Ta2S5 in Pbam by LDA -> volume 24 Å³/atom
Sr₂Hg₂CTe in P-6 by PBE -> volume 27 Å³/atom
Ag3Ni2In in P-6m2, -1% biaxial strain in the (0001) plane by SevenNet-l3i5 (machine-learned potential) -> volume 16 Å³/atom
TlBPAs in R3m by LDA -> volume 20 Å³/atom
SnMoS₄ in P-6m2 by vdW-DF-C09 -> volume 20 Å³/atom
Nb₂VN₃ in Immm, at 3 GPa by r²SCAN (remark: doubtful) -> volume 10 Å³/atom
Hf₃Zr₂C₂N₃ in R3m by PW91 -> volume 12 Å³/atom
CsGe in Cmcm by PBE -> volume 42 Å³/atom [observed: CsGe (P-43n): volume 39.77 Å³/atom (296 K, diffraction)]
PtSnMoS₆ in P3m1 by rev-vdW-DF2 -> volume 20 Å³/atom
CsCl-type CoFe, +2% uniaxial strain along [111] by PET-OMat-S (machine-learned potential) -> volume 12 Å³/atom [observed: unstrained CoFe (Pm-3m): volume 11.66 Å³/atom (diffraction)]
C11b WSi₂ by PBEsol -> volume 13 Å³/atom [observed: volume 13.48 Å³/atom (diffraction)]
GaAl₂N₂P in P2₁, +1% uniaxial strain along [100] by PET-OMAD-S (machine-learned potential) -> volume 13 Å³/atom
SrO₂ in I4/mmm by PBEsol -> volume 14 Å³/atom [observed: volume 13.76 Å³/atom (diffraction)]
HfTiS₄ in P-3m1, +1% biaxial strain in the (0001) plane by r2SCAN+D3(BJ) -> volume 21 Å³/atom
AgSbS₂ in R-3m by PET-MAD-S 1.6 (machine-learned potential) -> volume 21 Å³/atom [observed: AgSbS2 (C2/c): volume 23.17 Å³/atom (diffraction)]
V₂WTiO₈ in Pm by CHGNet 0.3.0 (machine-learned potential) -> volume 11 Å³/atom